Computed values

formula & space group & case & lab value & functional & remark & result \\
\hline
CoB2O4 & C2/c & - & - & MS-B86bl & not the ground state & atomic volume 7.9 Å³ per atom \\
Zr-Au-Ag compound Zr2AuAg & I4/mmm, no. 139 & - & - & PET-OMat-S (machine-learned potential) & - & atomic volume 19.7 Å³ per atom \\
NaO2Cl & C2/c, no. 15 & uniaxial ε_[001] = +1%, ε_⊥ = 0 & - & r2SCAN+D3(BJ) & - & strain-induced change in total energy 0.335 meV atom⁻¹; uniaxial tensile stress (negative in compression) 0.741 GPa \\
Rh-Zn-Al compound Rh2ZnAl & Fm-3m, no. 225 & - & - & rSCAN & - & electronic density of states near the Fermi level (within about 0.2 eV) 0.266 states/eV per atom; average Fermi velocity 8.212 10⁵ m/s \\
Ga7P5Sb2 & R3m, no. 160 & - & - & PET-OMat-S (machine-learned potential) & - & atomic volume 23.3 Å³ per atom \\
Zr2Zn2GaAl & P-6m2 & - & - & PET-OMAD-S (machine-learned potential) & - & modulus of rigidity (Hill average) 76.27 GPa; aggregate Young's modulus Y (VRH) 185.8 GPa; elastic stiffness coefficient c11 216.1 GPa; elastic stiffness coefficient c12 61.62 GPa; elastic stiffness coefficient c13 68.28 GPa; elastic stiffness coefficient c33 165.4 GPa \\
Mn8C3N & C2/m, no. 12 & - & - & GGA-PBEsol & - & bulk modulus B_0 202 GPa \\
tungsten gallium germanide W4GaGe & P4/mmm, no. 123 & - & - & DFT-LDA & doubtful: it includes the strain energy of another functional's geometry & formation energy from the elements 0.18 eV/atom \\
BaInGeH & P3m1, no. 156 & - & - & GGA-PBEsol & - & electron effective mass 0.07 m₀ \\
cesium potassium bromide CsKBr2 & R-3m, no. 166 & - & - & DFT-LDA & - & m_h* (harmonic average over directions) 1.168 m₀ \\
Ca-Ti-Ir compound CaTi2Ir3 & P4/mmm, no. 123 & - & - & LDA (VWN) & - & electronic density of states near the Fermi level (within about 0.4 eV) 0.635 states/eV per atom \\
Zr6CN5 & P4/mmm, no. 123 & - & - & r2SCAN+rVV10 & - & electronic density of states near the Fermi level (within about 0.4 eV) 0.287 states/eV per atom \\
AlN & F-43m & +2% biaxial strain in the (001) plane & unstrained AlN (P63mc): volume 10.43 Å³/atom (diffraction) & optB88-vdW & - & atomic volume 10.9 Å³ per atom \\
Al4As3Sb & Pmm2, no. 25 & - & - & rSCAN & doubtful: it includes the strain energy of another functional's geometry & formation energy from the elements -0.54 eV/atom \\
TaNbO2Br4I2 & Cm & -0.8% uniaxial strain along [001] & - & SevenNet-0+D3(BJ) (machine-learned potential) & without LO-TO splitting & highest Γ-point phonon frequency 334 cm⁻¹ \\
Mg-Rh compound MgRh5 & P-62m, no. 189 & - & - & r²SCAN & - & theoretical density 10.60 g/cc; average distance from each atom to its closest neighbor 2.691 Å; lattice parameter a 4.718 Å; c lattice constant 4.381 Å; mean bond length between the Rh site and its 12 nearest neighbours 2.708 Å \\
Ga3B2As5 & R3m, no. 160 & - & - & TASK & - & theoretical bandgap energy 0.53 eV \\
lithium gallium aluminum selenide Li2GaAlSe4 & I-42m, no. 121 & - & - & HSE & - & atomic volume 23.0 Å³ per atom \\
Ba-Mg-Zn-Al compound BaMgZn2Al2 & P-3m1, no. 164 & - & - & GGA-PBEsol & - & elastic stiffness coefficient c33 79.57 GPa; elastic stiffness coefficient c44 25.68 GPa; direction-averaged Drude plasma frequency 4.193 eV; in-plane Drude plasma frequency 4.389 eV; free-carrier plasma energy in the c direction 3.771 eV; directionally averaged resistivity–mean free path product 17.23 10⁻¹⁶ Ω m² \\
scandium oxysulfide & P-3m1, no. 164 & - & - & GGA-PBEsol & - & directionally averaged long-wavelength refractive index 2.543; birefringence Δn (n_e − n_o) -0.030 \\
BaGa2Sb & P4mm & - & - & SCAN+rVV10 & - & atomic volume 28.9 Å³ per atom \\
GeTiO4 & Cmmm & - & - & r²SCAN & - & Debye temperature from elastic wave velocities 783.0 K \\
Hg6SeTe5 & Pmm2, no. 25 & - & - & r²SCAN & - & theoretical density 7.711 g/cc; average distance from each atom to its closest neighbor 2.791 Å; lattice parameter a 4.604 Å; b-axis length 13.83 Å; c lattice constant 6.494 Å; mean bond length between the Hg site and its 4 nearest neighbours 2.819 Å \\
Ti-Zr compound TiZr4 & R-3m, no. 166 & - & - & HSE & doubtful: it includes the strain energy of another functional's geometry & formation energy from the elements 0.25 eV/atom \\